Calculated properties

* (H3O)Cl5 (#31): r²SCAN+D4 net magnetic moment μ 0.0 μB/atom
* corundum-type dicobalt trioxide, non-spin-polarized: DFT (PBE) theoretical density 6.36 g cm⁻³, cohesion energy 4.92 eV/atom [measured: Co2O3 (phase not stated): density = 5.18 g/cm³ (288 to 298 K)]
* CrVBr4 (C2/c): r²SCAN+U max. AM spin splitting 0.16 eV, average altermagnetic (AM) splitting of opposite-spin bands 0.032 eV, energy of the lowest non-altermagnetic order relative to the lowest altermagnetic order 6.7 meV per magnetic atom
* Li7CuFe2O10 (#2): r²SCAN+U maximum local moment m_max 2.55 μ_B, spontaneous magnetization 0.00 T, energy change from FM to the most stable non-FM ordering -17 meV per magnetic atom
* Sc2NiGe (#31): DFT (PBE) theoretical density 5.08 g cm⁻³, decomposition energy ΔEd (compound minus competing phases) 48 meV atom⁻¹, cohesion energy 4.87 eV/atom, density of states at the Fermi level 0.30 per eV per atom
* stannic fluoride (#141): r²SCAN+rVV10 net magnetic moment μ 0.0 μB/atom
* LuPtP (#189): r2SCAN meta-GGA enthalpy of formation -1.3 eV/atom
* Li4Mn3CrO8 (#12): r²SCAN+U average volume per atom 9 A^3/atom
* AlB2-type uranium diboride: r2SCAN meta-GGA enthalpy of formation -0.6 eV/atom [measured: formation enthalpy = -164.5 kJ/mol, or -0.5683 eV/atom (298 K)]
* Rb2LiVBr6 (#12): r²SCAN+rVV10 enthalpy of formation -1.7 eV/atom
* GdAs (Fm-3m): r2SCAN meta-GGA modulus of elasticity in shear 55 GPa, tensile modulus 133 GPa
* TlReCl6 (#15): r²SCAN+rVV10 calculated band gap 0.0 eV
* NbReOs2(110) slab (#63): r2SCAN meta-GGA specific surface energy 2.8 J/m^2
* Cs2PbO2 (#2): HSE06 hybrid DFT calculated band gap 2.7 eV
* NaRuO2 (#12), non-spin-polarized: r2SCAN meta-GGA average volume per atom 11 A^3/atom [measured: NaRuO2 (R-3m): volume = 10.84 Å³/atom (diffraction)]
* ScInTe3 (#70): HSE06 hybrid DFT calculated Eg (direct) 0.74 eV
* SrNi4O5 (R-3m), transition: Néel: r²SCAN linear response, mean field linear-response MFA antiferromagnetic transition temperature T_N 507 K
* CsRbZrF6 (P63mc): HSE06 hybrid DFT calculated Eg (direct) 9.29 eV
* LuOsBeSi2 (#119): DFT (PBE) bulk modulus B 141 GPa
* hafnium tungstate (#164): HSE06 hybrid DFT calculated band gap 5.3 eV
* CsTlCd3Te4 (#46): r²SCAN+rVV10 modulus of elasticity in shear 7.9 GPa, tensile modulus 20.8 GPa
* NaCaSbO4 (#4): r2SCAN meta-GGA enthalpy of formation -2.2 eV/atom
* NdMnCuGe2 (I-4m2): r2SCAN meta-GGA average volume per atom 18 A^3/atom
* Rb2NiAs2 (Cmcm): r2SCAN meta-GGA enthalpy of formation -0.5 eV/atom
* TiO(OH) (#160): r2SCAN meta-GGA maximum local moment m_max 0.67 μ_B, spontaneous magnetization 0.31 T, unsigned degree of spin polarisation at EF 100 %, energy change from FM to the most stable non-FM ordering 5 meV per magnetic atom
* CsFe3O6 (P312): r²SCAN+U (remark: the magnetic order is undecided) net magnetic moment μ 0.3 μB/atom
* ordered NaBr0.5Cl1.5 (#12): r2SCAN meta-GGA enthalpy of formation -1.4 eV/atom
* AcSe (#194): r²SCAN+rVV10 average volume per atom 32 A^3/atom
* LaGdCoAlO6 (#2): r²SCAN+U (remark: the magnetic order is undecided) maximum local moment m_max 6.87 μ_B, spontaneous magnetization 0.00 T, energy change from FM to the most stable non-FM ordering 0.0 meV per magnetic atom
* ordered Hf0.5Zr0.5Ni3 (#194): DFT (PBEsol) net magnetic moment μ 0.0 μB/atom
* CaSO4·2H2O (#15): DD-r²SCANH difference between the lowest direct and fundamental band gaps (E_dir − Eg) in DD-r2SCANH 0.01 eV
* CsInSn2Te6 (#162): HSEsol enthalpy of formation -0.4 eV/atom